DFT results

monoclinic WAlO4 (space group C2/m, monoclinic), selenium on the tungsten site (SeW), 1 in every 6 substituted by DFT-HSE06 -> cell parameter a 9.077 Å, cell length b 5.822 Å, unit-cell edge length c 4.536 Å, avg. dopant–NN distance (6 neighbors) 2.046 Å, lattice volume change on a per-atom basis 1.432 %
PbGe4O9 (space group P-6c2) by MACE-MPA-0 (machine-learned potential) -> atomic volume 14.3 Å³/atom; vs measured: PbGe4O9 (C2): volume 12.59 Å³/atom (diffraction)
monoclinic La4Pd2Ag5 (space group P2/m, monoclinic) by DFT-r2SCAN -> atomic volume 25.0 Å³/atom
rhombohedral RbCl3 (space group R-3m, rhombohedral) by DFT-PBEsol -> C11 10.63 GPa, C12 8.32 GPa, C13 7.82 GPa, C33 15.49 GPa
orthorhombic RhCo2Ni3Al6 (space group Amm2, orthorhombic), gallium on the cobalt site (GaCo) (site 2 of 2), 1 in every 4 substituted by DFT-HSE06 (remark: doubtful) -> substitutional energy 0.23 eV
triclinic Ge2SbTe4 (space group P-1, triclinic), chlorine on the tellurium site (ClTe) (5-fold site), 1 in every 20 substituted by AM05 (remark: doubtful: it includes the strain energy of another functional's geometry) -> substitutional energy -1.03 eV
monoclinic TaNbMoAl9 (space group Cm, monoclinic), neutral tantalum-on-aluminum antisite (TaAl) (next to 8 Al, 3 Mo and 1 Ta), 36-site supercell by DFT-r2SCAN -> density of states within about 0.4 eV of the Fermi energy 0.312 states/eV per atom, total spin magnetic moment of the cell 0.000 Bohr magnetons, largest atomic spin magnetic moment 0.000 Bohr magnetons
cubic NbCr (space group Pm-3m, cubic) by MACE-MPA-0 (machine-learned potential) -> formation enthalpy 0.06 eV per atom
tetragonal Ca2AgIn5 (space group I4/mmm, tetragonal), neutral calcium-site vacancy (VCa), 32-site supercell by DFT-r2SCAN -> density of states within about 0.4 eV of the Fermi energy 0.455 states/eV per atom
tetragonal ZrAuGe2 (space group P4/nmm, tetragonal), silicon on the germanium site (SiGe) (next to 4 Ge and 4 Zr), 1 in every 16 substituted by DFT-PBEsol -> density of states within about 0.4 eV of the Fermi energy 0.438 states/eV per atom
orthorhombic Pb4SnS4Se (space group Imm2, orthorhombic), (010) facet, 8.9 Å thick layer by HISS+SOC -> EA 3.67 eV
hexagonal Ti3Ir2In3 (space group P-62m, hexagonal) by DFT-PBEsol -> min. optical phonon freq. at Γ (imag. as negative) 77.15 1/cm
tetragonal ordered Mg0.2Cd0.8S (space group I-4m2, tetragonal), (100) facet, 6.2 Å thick layer by mBEEF -> ionization potential (IP) 6.28 eV
tetragonal Ta4Pt5Zn (space group P4/mmm, tetragonal) by DFT-HSE06 -> density of states within about 0.4 eV of the Fermi energy 0.357 states/eV per atom
trigonal Y3PtAuAgIn3 (space group P3, trigonal), neutral interstitial hydrogen (H(i)), 27-site supercell by DFT-PBEsol -> density of states within about 0.4 eV of the Fermi energy 0.377 states/eV per atom
rhombohedral Sr4N2HBr (space group R-3m, rhombohedral), neutral hydrogen-site vacancy (VH), 32-site supercell by DFT-r2SCAN -> mean radial displacement of the defect's first coordination shell (positive outward) 0.033 Å, maximum displacement of a host atom from its unrelaxed position 0.034 Å
trigonal BaSr2Ca4 (space group P3m1, trigonal) by DFT-r2SCAN -> atomic volume 49.6 Å³/atom
rhombohedral In3Ga3AlP7 (space group R3m, rhombohedral), zinc on the indium site (ZnIn) (site 3 of 3), 1 in every 9 substituted by DFT-PBEsol (remark: doubtful: it relaxed to a cell whose proportions differ from the given one's by over 8%) -> substitutional energy 0.32 eV
rhombohedral HfTi4C2N3 (space group R3m, rhombohedral), neutral titanium-site vacancy (VTi) (site 4 of 4), 40-site supercell by DFT-r2SCAN -> density of states within about 0.4 eV of the Fermi energy 0.274 states/eV per atom
tetragonal Zr2Pt2AlBi (space group I-42d, tetragonal), (110) facet, 6.7 Å thick layer by optB88-vdW (remark: doubtful: it includes the strain energy of another functional's geometry) -> surface formation energy 1.78 J m-2
Hf6Ga2N (space group Fm-3m) by SCAN -> atomic volume 17.8 Å³/atom
cubic CaFe4Sb12 (space group Im-3, cubic), arsenic on the antimony site (AsSb), 1 in every 24 substituted by DFT-PBEsol -> cell parameter a 9.032 Å, avg. dopant–NN distance (2 neighbors) 2.375 Å, lattice volume change on a per-atom basis -1.031 %
orthorhombic In2MnTeO8 (space group Cmmm, orthorhombic), (010) facet, 10.4 Å thick layer by r²SCAN+rVV10 -> largest atomic spin magnetic moment 2.704 Bohr magnetons
rhombohedral InGa3P3As (space group R3m, rhombohedral) by DFT-HSE06 -> cell parameter a 3.970 Å, unit-cell edge length c 39.20 Å, calculated density 4.580 g/cc, mean distance to the closest neighbouring atom 2.411 Å, shortest interatomic distance 2.370 Å